crystal & symmetry & case & theory & remark & result & experimental value \\
\hline
CdMgGe$_{2}$As$_{4}$ & I$\bar{4}$ & superlattice with 1/1 periodicity & MACE-MPA-0 (machine-learned potential) & - & Voigt–Reuss–Hill shear modulus 19.66 GPa; aggregate Young's modulus Y (VRH) 52.67 GPa; maximum zone-centre phonon frequency ω$_{max}$ of the modelled cell 275.4 cm⁻¹; ν$_{H}$ 0.340; polycrystalline longitudinal elastic wave velocity v$_{l}$ 4.175 km/s; polycrystalline shear wave velocity 2.057 km/s & - \\
MnFeCo2Pt2Ni2 & Pmmm & 1 + 1 superlattice & PET-OMat-S (machine-learned potential) & - & V/N 12.5 Å³/atom & - \\
Mn2FePdNi4 & P-4m2 & 1 + 1 superlattice & PBEsol & - & calculated density 9.036 g cm⁻³; average nearest-neighbor distance 2.510 angstrom; a-axis lattice constant 3.569 angstrom; c 7.313 angstrom; average bond length from Fe to its 12 closest atoms 2.527 angstrom; average bond length from Pd to its 12 closest atoms 2.562 angstrom & - \\
SbAsFeGaO$_{6}$ & R3 & superlattice with 1/1 periodicity & PBE & not the ground state; doubtful & hole effective mass (harmonic mean over directions) 1.843 mₑ & - \\
fcc calcium & - & - & PBEsol & - & calculated E$_{gap}$ 0.00 eV & band gap = 0 eV (fcc, a metal, no gap) \\
monoclinic Sn4TeSeS6 & C2 & superlattice with 2/2 periodicity & HSE06@PBE & - & calculated E$_{gap}$ 2.30 eV & - \\
VHfO$_{4}$ & I$\bar{4}$m2 & - & PBE+U & - & largest local spin magnetic moment μ$_{spin}$ 1.157 Bohr magnetons & - \\
fcc ruthenium & - & - & PBEsol & - & calculated E$_{gap}$ 0.00 eV & Ru (hexagonal, P63/mmc): band gap = 0 eV (a metal, no gap) \\
Ti$_{2}$Ta$_{3}$Hf$_{3}$ & Pmmm & superlattice with 1/1 periodicity & LDA & - & density of states N(E) averaged over approximately E$_{F}$ ± 0.4 eV 1.765 states/eV per atom; largest local spin magnetic moment μ$_{spin}$ 0.000 Bohr magnetons & - \\
calcium bromide chloride (CaBrCl) & F$\bar{4}$3m & superlattice with 1/1 periodicity & HSE06 & - & calculated E$_{gap}$ 5.65 eV & - \\
stannite copper manganese tin sulfide & - & - & PBE & - & formation energy per atom -0.41 eV per atom & - \\
TaWMo2As4 & Pmm2 & - & r2SCAN & - & density of states N(E) averaged over approximately E$_{F}$ ± 0.4 eV 0.473 states/eV per atom & - \\
WSeTe & - & atomically thin sheet & SCAN & doubtful & electron affinity 3.97 eV & - \\
BiSbSe2Te & - & sheet, two layers, parallel, Se over Te & rVV10 & - & binding energy per unit area between the two layers 0.422 J/m2 & - \\
B4AsPSb2 & R3m & 1 + 1 superlattice & PBEsol & - & hole effective mass (harmonic mean over directions) 0.235 mₑ & - \\
Sn$_{2}$SSe$_{3}$ & P3m1 & - & LDA & - & m$_{e}$* 0.25 mₑ & - \\
Sc2TaNbO8 & Cmmm & 2 + 2 superlattice & PBE & - & m$_{e}$* 0.98 mₑ & - \\
TiSSe & - & atomically thin sheet, bilayer, one layer rotated by 180°, Se directly above S & PBE+D3(BJ) & - & density of states N(E) averaged over approximately E$_{F}$ ± 0.2 eV 0.237 states/eV per atom; binding energy per unit area between the two layers 0.353 J/m2 & - \\
NbTaAsP & Pmm2 & superlattice with 1/1 periodicity & MACE-MPA-0 (machine-learned potential) & - & V/N 16.5 Å³/atom & - \\
GaInS$_{2}$ & - & atomically thin sheet, bilayer, one layer rotated by 180°, S directly above In & r2SCAN+D3(BJ) & doubtful & ionisation energy 6.66 eV & - \\
Rh & Fm-3m & - & PBEsol & - & density of states N(E) averaged over approximately E$_{F}$ ± 0.4 eV 1.340 states/eV per atom; ħω_p (directional average) 10.22 eV; orientation-averaged ρλ product 3.220 10⁻¹⁶ Ω m² & plasma energy = 4.16 eV (from infrared Drude fit, optical); Rh (Fm-3m): product of resistivity and mean free path = 4.5 10⁻¹⁶ Ω m² (film, by Fuchs' model, Fuchs-Sondheimer fit of resistivity against thickness) \\
PdCl2 & C2/c & - & LDA & - & formation energy per atom -0.65 eV per atom & PdCl2 (phase not stated): formation enthalpy = -0.6865 eV/atom (298 K) \\
Sc2PBi & R-3m & - & PET-OMat-S (machine-learned potential) & - & Voigt–Reuss–Hill shear modulus 23.70 GPa; aggregate Young's modulus Y (VRH) 64.22 GPa; C11 101.0 GPa; C12 57.18 GPa; C13 61.64 GPa; C33 101.5 GPa & - \\
AlGaO$_{3}$ & Cm & - & PBEsol & - & hole effective mass (harmonic mean over directions) 3.760 mₑ & - \\
PtPdAs$_{4}$ & C2 & superlattice with 2/2 periodicity & PBE & - & hole effective mass (harmonic mean over directions) 0.752 mₑ & - \\
SnPbTeSe & P4/mmm & - & LDA & - & calculated E$_{gap}$ 0.00 eV & - \\
BiSbSeTe$_{2}$ & - & atomically thin sheet, 2L, parallel, top-layer Te over bottom-layer Sb & HSE03 & - & calculated direct gap E$_{g}$,dir 0.838 eV & - \\
PtSSe & - & atomically thin sheet, bilayer, one layer rotated by 180°, Se directly above S & PBE+D3(BJ) & doubtful & ionisation energy 6.28 eV & - \\
ThAu & Cmcm & - & r2SCAN & doubtful: it includes the strain energy of another functional's geometry & formation energy per atom -0.67 eV per atom & - \\
zirconium tetrachloride (ZrCl$_{4}$) & P2/c & - & r2SCAN+D3(BJ) & doubtful & m$_{e}$* 3.14 mₑ & - \\
CdHgZn2Se2Te2 & Pmm2 & 2 + 2 superlattice & Stillinger-Weber (force field) & - & V/N 28.0 Å³/atom & - \\
Ag$_{2}$Na$_{2}$TeSe & P4mm & superlattice with 1/1 periodicity & PBEsol & - & Voigt–Reuss–Hill shear modulus 15.21 GPa; aggregate Young's modulus Y (VRH) 40.05 GPa; maximum zone-centre phonon frequency ω$_{max}$ of the modelled cell 165.1 cm⁻¹ & - \\